DFT results

## monoclinic Be<sub>2</sub>Si<sub>2</sub>As<sub>3</sub>P (C2, monoclinic)
DD-RSH-CAM with spin-orbit coupling results
computed band gap E<sub>g</sub>: 1.6 eV

## tetragonal NiK<sub>2</sub>H<sub>5</sub> (P4/mmm, tetragonal)
r²SCAN results
remark: the crystal is unstable
decomposition energy per H<sub>2</sub> released: 0.58 eV per molecule

## rhombohedral Ir<sub>2</sub>Cr<sub>2</sub>C (R-3m, rhombohedral)
GGA-PBEsol results
cell volume per atom: 11 Å³ per atom

## gamma-MoC (P-6m2), (21-30) surface
r²SCAN results
surface energy: 3.6 J m-2

## trigonal Pt<sub>2</sub>MnSe<sub>6</sub> (P-31m, trigonal)
HSE results
computed direct band gap: 0.46 eV
computed E<sub>g</sub>^SOC: 0.42 eV

## (110) tetragonal Al<sub>2</sub>BeSiN<sub>4</sub> surface (I-42m, tetragonal)
r²SCAN results
surface energy: 2.5 J m-2

## tetragonal In<sub>2</sub>TeS<sub>4</sub> (I-4, tetragonal)
r²SCAN+rVV10 results
computed band gap E<sub>g</sub>: 0.2 eV

## (001) orthorhombic KCsTe<sub>3</sub> surface (Cmc2<sub>1</sub>, orthorhombic)
r²SCAN results
surface energy: 0.2 J m-2

## MgPt (P213), (110) surface
r²SCAN results
surface energy: 1.4 J m-2

## Fe6AlGe (P4/mmm)
r²SCAN results
shear elastic modulus: 66 GPa
Young's modulus: 175 GPa

## tetragonal GaInMgTe<sub>4</sub> (I-4, tetragonal)
r²SCAN+rVV10 results
cell volume per atom: 33 Å³ per atom

## monoclinic RuGaO<sub>4</sub> (P2/c, monoclinic)
r²SCAN results
net spin moment: 0.0 μ_B/atom

## Ba2CaSeO6 (Fm-3m)
r²SCAN results
bulk modulus B: 123 GPa

## KMn2N2 (I4/mmm)
r²SCAN results
shear elastic modulus: 23 GPa
Young's modulus: 60 GPa

## CaIrO3-type sodium magnesium fluoride
r²SCAN results
formation enthalpy: -3.5 eV per atom
measured: NaMgF3 (Pnma): formation enthalpy -1716 kJ/mol (298 K)

## tetragonal GaNbZr (I4/mmm, tetragonal)
r²SCAN results
cell volume per atom: 19 Å³ per atom

## TbNi12B6 (R-3m)
r²SCAN results
density: 8.23 g/cm³
energy above the lowest-energy combination of other phases: -33 meV/atom
density of states at the Fermi energy: 0.47 per eV per atom

## NiCuAl (Cmcm), (131) surface, no spin
r²SCAN results
surface energy: 1.8 J m-2

## orthorhombic MgCaBaP<sub>2</sub> (Cmc2<sub>1</sub>, orthorhombic)
r²SCAN results
shear elastic modulus: 31 GPa
Young's modulus: 77 GPa

## trigonal Cd<sub>3</sub>Se<sub>2</sub>S (P3m1, trigonal)
HSE results
computed band gap E<sub>g</sub>: 1.6 eV

## tetragonal AlKTe<sub>2</sub> (I4/mcm, tetragonal)
AFQMC on cohesion (against r²SCAN+rVV10) results
AFQMC correction to the cohesive energy: -0.09 eV per atom

## orthorhombic Al<sub>4</sub>FeGd (Pmma, orthorhombic)
r²SCAN+DMFT at 600 K with a fixed double counting, paramagnetic results
paramagnetic DMFT band gap: 0.0 eV
ratio of the DMFT effective mass to the band mass: 1.22
γ<sub>DMFT</sub> per f.u.: 7.2 mJ/(mol K²)
instantaneous on-site magnetic moment m<sub>inst</sub> (DMFT): 1.642 μ_B
long-time μ<sub>loc</sub> (DMFT): 0.24 μ_B

## orthorhombic Sn<sub>3</sub>Ti<sub>7</sub>H<sub>2</sub> (Cmmm, orthorhombic)
PBEsol+DMFT at 600 K with a fixed double counting, paramagnetic results
paramagnetic DMFT band gap: 0.0 eV
ratio of the DMFT effective mass to the band mass: 1.34
γ<sub>DMFT</sub> per f.u.: 33.5 mJ/(mol K²)
largest instantaneous local magnetic moment along one axis from DMFT: 1.67 μ_B
maximum persistent local magnetic moment along one axis in the paramagnetic state (DMFT): 0.31 μ_B

## orthorhombic lithium magnesium germanate (Li<sub>2</sub>MgGeO<sub>4</sub>) (Pmn2<sub>1</sub>, orthorhombic)
AFQMC on cohesion (with the RPA's size correction) results
AFQMC cohesive energy: 4.903 eV per atom
fraction of the cohesive energy due to electron correlation: 34 %

## shandite-type In<sub>2</sub>Ni<sub>3</sub>Se<sub>2</sub>
r²SCAN results
cell volume per atom: 17 Å³ per atom

## cubic tetrafluorosilane (SiF<sub>4</sub>) (I-43m, cubic)
CCSD(T) on pairs of molecules (with Hartree-Fock, MP2 and D4 for the rest) results
coupled-cluster CCSD(T) lattice energy E<sub>latt</sub>: 28.3 kJ mol⁻¹

## rhombohedral ordered K<sub>1.5</sub>Li<sub>1.5</sub>P (R-3m, rhombohedral)
r²SCAN results
formation enthalpy: -0.6 eV per atom

## rhombohedral Rh<sub>12</sub>BaB<sub>6</sub> (R-3m, rhombohedral)
r²SCAN results
net spin moment: 0.0 μ_B/atom

## cubic AlTcFe<sub>2</sub> (Fm-3m, cubic)
r²SCAN results
highest magnetic moment on any atom: 2.66 μ_B
saturation magnetization: 0.00 T
absolute spin polarisation at the Fermi level: 0.00 %
energetic preference for ferromagnetism over the lowest-lying alternative ordering: -145 meV per magnetic atom

## triclinic lithium tetramolybdate (Li<sub>2</sub>Mo<sub>4</sub>O<sub>13</sub>) (P-1, triclinic)
r²SCAN+U results
formation enthalpy: -2.0 eV per atom

## rhombohedral AlZnPS (R3m, rhombohedral)
HSE results
computed band gap E<sub>g</sub>: 3.0 eV

## half-Heusler SnAuSc, start: r²SCAN
GW (G0W0 from r²SCAN) results
computed band gap E<sub>g</sub>: 0.3 eV